According to PBEsol, Zn3SSeTe in Imm2 has an average volume per atom of 23.0 Å3/atom. At the r²SCAN level, wurtzite-derived orthorhombic zinc tin nitride in Pna21 shows an average volume per atom of 13.5 Å3/atom. According to PBEsol, ordered Cd0.5Hg0.5S0.5Te0.5 in R3m (biaxially strained by -3.6% in the (10-10) plane) has an average volume per atom of 28.5 Å3/atom. In the lab, Sr3PbO (Pm-3m) shows a volume of 27.32 Å³/atom (diffraction). According to MACE-MPA-0+D3(BJ) (machine-learned potential), antiperovskite Sr3PbO has an average volume per atom of 26.9 Å3/atom. As measured, TaCo3 (Pm-3m) has a volume of 12.36 Å³/atom (diffraction). According to PBEsol, gamma′-TaCo3 has an average volume per atom of 11.6 Å3/atom. According to GAM, In5NP2As2 in R3m has an average volume per atom of 26.1 Å3/atom. According to PET-OMAD-S (machine-learned potential), ordered In0.8Al0.2As in R3m has an average volume per atom of 27.1 Å3/atom. According to PBEsol, Sc5C3N in P63mc has an average volume per atom of 15.2 Å3/atom. At the PBEsol level, the yttrium scandium aluminum nitride YSc2AlN4 in R-3m (biaxially strained by -1.6% in the (10-10) plane) shows an average volume per atom of 11.0 Å3/atom. At the PBEsol level, ScMo5 in Cmmm shows an average volume per atom of 15.8 Å3/atom. At the PBEsol level, the magnesium thallium tin sulfide MgTl2SnS4 in I-42m shows an average volume per atom of 24.3 Å3/atom. At the OFR2 level, V2CO in R3m shows an average volume per atom of 9.0 Å3/atom.